At the PET-MAD-S 1.6 (machine-learned potential) level, CuIrSc4Zn2 in R-3m shows a shear modulus (Hill average) of 45.67 GPa, a Young's modulus (Hill average) of 117.2 GPa, an elastic constant C11 of 155.2 GPa, an elastic constant C12 of 59.43 GPa, an elastic constant C13 of 53.59 GPa and an elastic constant C33 of 168.1 GPa.

According to PBEsol, CuS2Ti in R-3m (at the lattice parameters of CuCrS2) has a mean distance to the nearest neighbour of 2.139 Å and a mean distance from the Ti site to its 6 nearest neighbours of 2.403 Å.

At the LDA level, O6Si2Zr in C222 shows an energy of formation of -3.23 eV/atom.

According to PBEsol, ordered AlP0.25As0.5Sb0.25 in Pmm2 (+1% equibiaxial strain in (001)) has a calculated smallest direct gap of 0.694 eV.

According to revPBE, an ultrathin sheet of Cl2Fe has a density of states within about 0.2 eV of the Fermi level of 0.954 states/eV per atom, a spin polarisation near the Fermi level of -100 % and a largest spin moment on one atom of 3.575 μB.

At the HSE06 level, AlPS4 in I222 (+0.8% equibiaxial strain in (001)) shows a calculated smallest direct gap of 3.722 eV.

According to revPBE+D3(BJ), 1T-Se2Sn (-1.2% equibiaxial strain in (0001)) has an energy relative to the unstrained cell of 2.671 meV/atom and a mean in-plane stress, positive in tension of -1.462 GPa.

At the LDA level, O8Ti3W in Cm (-1.6% equibiaxial strain in (001)) shows a longest distance from O to its first shell of neighbours of 2.099 Å and a strain normal to the (001) plane of 1.104 %.

According to PBE0@PBE, Ba2LaTaO6 in R-3 (at 16 GPa) has a calculated band gap of 6.13 eV.

At the PBEsol level, AlCu in Pm-3m shows a volume of 12.9 Å³/atom. Measurements on AlCu (C2/m) find a volume of 14.03 Å³/atom (diffraction).

According to PET-OMat-S (machine-learned potential), GaAlBi2 in P3m1 has an elastic constant C44 of 16.72 GPa, a Poisson's ratio (Hill average) of 0.265, a longitudinal speed of sound in a polycrystal of 3.143 km/s, a transverse speed of sound in a polycrystal of 1.777 km/s and an elastic Debye temperature of 181.9 K.

According to PBE, GaIn2Sb3 in Pm (-3% [001] uniaxial strain) has a lattice constant a of 8.024 Å, a lattice constant b of 4.632 Å, a lattice constant c of 10.91 Å, a density of 5.441 g/cm³, a mean distance to the nearest neighbour of 2.754 Å and a shortest distance from In to its first shell of neighbours of 2.820 Å.

According to r2SCAN+D3(BJ)-ATM, 2H-S2Ta (at 6 GPa) has a volume of 17.9 Å³/atom. Experiment gives S2Ta (P63/mmc) at ambient pressure a volume of 19.18 Å³/atom (diffraction).

According to PBEsol, AgAlNiRu in F-43m has a density of states within about 0.2 eV of the Fermi level of 1.077 states/eV per atom and a mean Fermi velocity of 2.502 10⁵ m/s.

According to r2SCAN, AlBN2 in R3m (-2% equibiaxial strain in (0001)) (remark: doubtful) has a hole mass (harmonic mean over directions) of 0.723 m_e.

According to B3LYP, Sb2SSeTe in R3m (-0.75% biaxial strain in the (0001) plane) (remark: doubtful: the step to a band edge, which was taken from another method's bands, may not hold here) has a calculated band gap of 1.09 eV.

At the TASK level, MoSTe in R3m (at 2 GPa) shows a calculated band gap of 0.42 eV.

According to r2SCAN, Al2GeNi9 in P4/mmm (+2.25% equibiaxial strain in (100)) has a net moment of 0.18 μB/atom.

At the PBEsol level, N2TaZr in P-3m1 shows an energy of formation of -1.33 eV/atom.

At the PBE level, TiFeO3 in R3c shows a net moment of 0.00 μB/atom.

According to HSE06, O6RuSr2Zr in P4/mmm (input structure in space group P4/mmm) has a net moment of 0.21 μB/atom.

According to PBE, SiWO5 in I4mm has a lowest optical phonon at the zone centre (negative if imaginary) of -196.3 cm⁻¹.

At the SevenNet-l3i5 (machine-learned potential) level, YTiO3 in P63/mmc shows an energy relative to the R-3c structure of -43.33 meV/atom.

According to LDA, In3P2As in I-4m2 has a bulk modulus of 67 GPa.